DFT-PBE predicts that cubic calcium metastannate has a volume of 13.3 Å³ per atom. In the lab, CaSnO3 (Pm-3m) shows a volume of 10.97 Å³/atom (diffraction). optB88-vdW gives MoWS2Te2 (space group P-6m2, #187) a calculated band gap of 0.00 eV. DFT-r2SCAN gives platinum monosilicide (PtSi) (space group Pm-3m, #221) a density of states within about 0.2 eV of the Fermi level of 0.295 states/eV per atom and a mean Fermi velocity of 10.70 10⁵ m/s. DFT-PBE gives Mn2IrCu (space group Pmmm, #47) (+1.2% [100] uniaxial strain) a longest distance from Mn to its first shell of neighbours of 2.757 Å and a mean transverse strain of -0.262 %. r2SCAN+rVV10 gives indium(II) sulfide (InS) (space group C2/m, #12) (-1% (001) biaxial strain) a calculated band gap of 1.62 eV. When unstrained InS (Pnnm) is measured, the band gap is 1.9 eV (single crystal, 300 K, optical measurements). DFT-r2SCAN gives Cs2NaMnF6 (space group C2/m, #12) a calculated gap between filled and empty bands at the mesh's k-points, which can be wider than the band gap (0 if under 0.1 eV) of 0.81 eV. DFT-PBEsol predicts that BaPbTi2O6 (space group Amm2, #38) (-1.6% [001] uniaxial strain) has a calculated band gap of 2.13 eV. DFT-PBEsol gives anatase (titanium(IV) oxide) (-2% (100) biaxial strain) a volume of 11.1 Å³ per atom. Experimentally, unstrained TiO2 (I41/amd) has a volume of 11.37 Å³/atom (298 K, diffraction). optB88-vdW gives SnSiO4 (space group I-4) (remark: doubtful) a hole mass (harmonic mean over directions) of 5.438 m_e. DFT-PBE predicts that In2Ga3N2As3 (space group Imm2, #44) has a density of 5.664 g/cm³, a mean distance to the nearest neighbour of 2.320 Å, a lattice constant a of 3.880 Å, a lattice constant b of 3.885 Å, a lattice constant c of 26.90 Å and a mean distance from the N site to its 4 nearest neighbours of 2.195 Å. DFT-PBEsol predicts that Hf3Nb2Cr3N8 (space group Pm, #6) has a lattice constant a of 5.441 Å, a lattice constant b of 3.092 Å, a lattice constant c of 9.802 Å, a density of 10.15 g/cm³, a mean distance to the nearest neighbour of 2.114 Å and a β of the conventional cell of 100.9 °. DFT-PBEsol predicts that Cs2AuBiBr6 (space group P4/mmm, #123) (pressure: 3 GPa) has a lattice constant a of 5.455 Å, a lattice constant c of 10.97 Å, a density of 5.854 g/cm³, a mean distance to the nearest neighbour of 2.902 Å, a shortest distance from Au to its first shell of neighbours of 2.702 Å and a longest distance from Au to its first shell of neighbours of 2.727 Å.